Computed values

calcium-ferrite-type NaCr2O4 by DFT (r2SCAN) => magnetic moment 0.71 μB/atom
monoclinic Sb6O13 (space group C2) by DFT (r2SCAN) => shear modulus 73 GPa, Young's modulus 181 GPa
monoclinic WMo2S5 (tungsten molybdenum sulfide) (space group Cm) by hybrid DFT (HSE06) => calculated least direct gap 0.89 eV
monoclinic In2Po2Se (space group Cc) by r²SCAN+rVV10 => magnetic moment 0.00 μB/atom
trigonal ThSn2O6 (thorium tin oxide) (space group P-31m) by r²SCANh => volume 13.8 Å³/atom
trigonal Tl2PbTeBr2 (space group P3m1) by hybrid DFT (HSE06) => calculated least direct gap 1.55 eV
trigonal Li2SiH4Cl2 (space group P3) by r²SCAN+rVV10 => density 1.33 g/cm³, energy above competing phases 51 meV/atom, cohesive energy 3.12 eV/atom
orthorhombic AsO2 (space group Pnma) by r²SCAN+rVV10 => magnetic moment 0.00 μB/atom
Hg2CdSe3 (space group Imm2) by r²SCAN+rVV10 => calculated band gap 0.00 eV
cubic RbI2Br (space group P2_13) by hybrid DFT (HSE06) => calculated least direct gap 2.99 eV
rhombohedral CoO(OH) (space group R3m) by r²SCAN+rVV10 => formation energy -1.29 eV/atom
BeGeAs2 (space group I-42d) by hybrid DFT (HSE06) => calculated band gap 1.28 eV
orthorhombic Rb2SnAs2 (rubidium tin arsenide) (space group Ibam) by r²SCAN+rVV10 => shear modulus 7 GPa, Young's modulus 19 GPa
LaOs2Al2B (space group P4/mmm) by DFT (r2SCAN) => volume 16.9 Å³/atom
orthorhombic Li2SnTeO6 (space group Pnn2) by DFT (r2SCAN) => density 5.41 g/cm³, energy above competing phases -10 meV/atom, cohesive energy 4.32 eV/atom
chalcopyrite ZnSnAs2 by DFT-PBE => calculated band gap 0.00 eV [lab value: band gap = 0.65 eV]